According to PET-OMat-S+D3(BJ) (machine-learned potential), a neutral Br interstitial (Br_i) in cubic Sr3AsBr3 [Pm-3m] (28-atom cell, from the pure elements) has a defect formation energy of -1.86 eV. According to vdW-DF-C09, a Ge atom occupying a N lattice site ($\mathrm{Ge_{N}}$) (site 2 of 5) in Ga$_{6}$N$_{5}$P [P3m1, #156] (site fraction 1/15) (remark: doubtful: it includes the strain energy of another functional's geometry) has an energy of substitution of 3.91 eV. According to PBE+D3(BJ), a (100)-oriented surface of In$_{2}$GaP$_{3}$ [I-4m2, #119] (8.2-Å-thick slab) has an E$_{vac}$ − E$_{CBM}$ of 3.97 eV. At the PBEsol+U level, the (100) surface of TiSnO4 [Pmn21] (7.7 Å film) shows an IP of 5.98 eV. At the r2SCAN level, a neutral Se vacancy (site 5 of 5) in CdHgBe3Se5 [Imm2] (50-atom cell, from the pure elements) (remark: doubtful: it includes the strain energy of another functional's geometry) shows a defect formation energy of 1.54 eV. At the PBE level, a (11-20)-oriented surface of InBP$_{2}$ [R3m, #160] (7.3-Å-thick slab) shows an IP of 5.05 eV. According to PET-OMat-S (machine-learned potential), a (110)-oriented surface of LaNiSi [I4$_{1}$md, #109] (7.3-Å-thick slab) has a surface energy per unit area of 1.06 J/m^2. According to LDA, a (110)-oriented surface of TiTaSi$_{4}$ [F222, #22] (6.2-Å-thick slab) has an average nearest-neighbor distance of 2.427 Å, a film thickness t from the outermost nuclear positions of 5.514 Å and a shortest interatomic distance of 2.362 Å. At the r2SCAN+rVV10 level, a (111)-oriented surface of cubic Mg$_{2}$Sn (15.7-Å-thick slab) shows an E$_{vac}$ − E$_{CBM}$ of 3.03 eV. At the PBE level, a Ga atom occupying a Sn lattice site ($\mathrm{Ga_{Sn}}$) (site 1 of 2) in Sn$_{3}$GeO$_{8}$ [Cmmm, #65] (site fraction 1/6) shows an energy of substitution of 1.27 eV. At the SCAN level, a nanosheet of SnBiSbTe$_{4}$ [R3m, #160] (layer count 2) shows an E$_{vac}$ − E$_{CBM}$ of 4.42 eV. At the r2SCAN level, the (110) surface of rock-salt YBi [Fm-3m] (6.6 Å film) shows a DOS within ~0.2 eV of E$_{F}$ of 0.352 states/eV per atom. According to PBEsol, a (100)-oriented surface of Ir$_{3}$Ni$_{2}$ [C2/m, #12] (11.3-Å-thick slab) has a DOS within ~0.2 eV of E$_{F}$ of 1.463 states/eV per atom. According to PBE0@PBE, Y$_{2}$GaInN$_{4}$ [R-3m, #166] has a computed maximum gap around the Fermi energy of 3.356 eV and a computed energy gap between occupied and unoccupied states of 3.356 eV. At the PET-OMat-S (machine-learned potential) level, a Cr atom occupying a Mo lattice site ($\mathrm{Cr_{Mo}}$) in MoNbSe$_{4}$ [P-6m2, #187] (site fraction 1/4) (remark: doubtful: it includes the strain energy of another functional's geometry) shows an energy of substitution of 0.80 eV. At the PBEsol level, NbVO$_{4}$ [I4$_{1}$md, #109] shows a net magnetization of 0.33 Bohr magnetons per atom. At the PBE level, B$_{2}$TaNbO$_{8}$ [I-4m2, #119] shows an E$_{form}$ of -2.64 eV atom⁻¹. In experiments on MgO (Fm-3m), the electron affinity is 0.85 eV. According to r2SCAN, the (110) surface of MgO [F-43m] (16.3 Å film) has an E$_{vac}$ − E$_{CBM}$ of 2.17 eV. At the WC level, a sheet of Mo3Te2Se4 shows an E$_{form}$ of -0.55 eV atom⁻¹. Experimentally, ZrTiO4 (alloy, Pbcn) has a formation enthalpy of -2024 kJ/mol (298 K, oxide-melt solution calorimetry). According to PBE, ZrTiO$_{4}$ [P2$_{1}$, #4] (remark: doubtful: it includes the strain energy of another functional's geometry) has an E$_{form}$ of -3.24 eV atom⁻¹. Experimentally, Si0.5Ge0.5 (alloy, amorphous) has an optical gap of 1.45 eV (film, hydrogenated a-Si,Ge:H, about 50 at.% Ge, glow discharge, Tauc plot). According to LDA, a B atom occupying a Si lattice site ($\mathrm{B_{Si}}$) (site 5 of 6) in SiGe [P3m1, #156] (4.17% B-doped) has a computed maximum gap around the Fermi energy of 0.426 eV and a computed energy gap between occupied and unoccupied states of 0.000 eV. According to LDA, a (010)-oriented surface of TiTa$_{3}$NbC$_{5}$ [Imm2, #44] (4.4-Å-thick slab) (remark: doubtful) has a DOS within ~0.2 eV of E$_{F}$ of 0.384 states/eV per atom. According to SevenNet-0 (machine-learned potential), Sc3CdAg2Sn3 [Amm2] has an atomic volume of 22.4 Å^3/atom. According to rev-vdW-DF2, neutral Li in an interstitial position in NbTe<sub>4</sub>W [P-6m2] (24-atom simulation cell, with respect to the elemental phases) has a defect formation energy of -1.00 eV. According to PBEsol, a (110)-oriented surface of W$_{5}$Re$_{2}$ [C2/m, #12] (8.6-Å-thick slab) has a DOS within ~0.2 eV of E$_{F}$ of 0.894 states/eV per atom. According to RPBE, an O atom occupying a N lattice site ($\mathrm{O_{N}}$) (site 4 of 8) in Hf$_{5}$Zr$_{2}$NbN$_{8}$ [Pm, #6] (12.5% O-doped) has a DOS within ~0.4 eV of E$_{F}$ of 0.308 states/eV per atom. At the HSE06@PBE level, a (11-20)-oriented surface of Li$_{2}$NbBiO$_{6}$ [R-3, #148] (10.4-Å-thick slab) shows a computed minimum direct energy gap of 2.454 eV. At the LDA level, a sheet of SnSSe [Cm] (1 layer) (remark: doubtful) shows an IP of 6.29 eV. At the MACE-MPA-0 (machine-learned potential) level, TiMo3C2N2 [P-3m1] shows an atomic volume of 10.2 Å^3/atom. According to BLYP, the (10-10) surface of 4H-SiC [P63mc] (10.7 Å film, hydrogen-capped) (remark: doubtful: it includes the strain energy of another functional's geometry) has a surface energy γ relative to the bulk crystal and gas-phase H$_{2}$ of -0.226 J/m^2. At the LAK level, a (100)-oriented surface of SnHfO$_{4}$ [Cmmm, #65] (13.5-Å-thick slab) shows an E$_{vac}$ − E$_{CBM}$ of 5.69 eV. According to PBE, a (100)-oriented surface of LaNiGa$_{2}$ [Cmmm, #65] (4.3-Å-thick slab) has an average nearest-neighbor distance of 2.528 Å, a film thickness t from the outermost nuclear positions of 3.454 Å and a shortest interatomic distance of 2.360 Å.